Calculated properties

wurtzite SiGe in P63mc by GGA-PBEsol -> calculated smallest direct gap 0.409 eV
PtNiGeSi in Pmc2_1, #26 by GGA-PBE -> volume 15 Å³/atom
AlBN2 in P3m1, #156 by SCAN -> electron effective mass 0.49 m_e
MgAl2O4 spinel in Fd-3m by MACE-MPA-0 (machine-learned potential) -> volume 10 Å³/atom [experiment: volume = 9.87 Å³/atom (diffraction)]
Zr2CTe2 in I4/mmm, #139 by rev-vdW-DF2 (remark: doubtful) -> density of states within about 0.2 eV of the Fermi level 0.280 states/eV per atom
ReSnS2Te2 in Imm2, +0.5% biaxial strain in the (100) plane by PET-OMat-S (machine-learned potential) -> volume 29 Å³/atom
InGaSbAs3 in P3m1, #156, same cell size and shape as InGaAlAs3 by PBE+D3 -> density of states within about 0.2 eV of the Fermi level 0.473 states/eV per atom
tetragonal TlSe in I4/mcm by DFT-LDA -> formation energy -0.2 eV/atom [experiment: formation enthalpy = -61 kJ/mol (α, 298.15 K, electrochemical cell)]